DFT results

When CF4 [Cmc21] (at 3 GPa) is calculated with PBEsol+D3, the atomic volume is 10.3 Å^3/atom. Experimentally, CF4 (C2/c) at ambient pressure has a volume of 13.32 Å³/atom (diffraction).
We ran PET-OMat-S (machine-learned potential) on Ni₅Al₃ [Cmmm, orthorhombic] and found that its atomic volume is 11.6 Å^3/atom.
When K₂ZrTaO₆ [Fm-3m, cubic] (+1.5% isotropic strain within the (001) plane) is calculated with HSEsol, the atomic volume is 13.6 Å^3/atom.
We ran AM05 on Ti₄InC₂O [P-6m2, hexagonal] and found that its atomic volume is 12.2 Å^3/atom.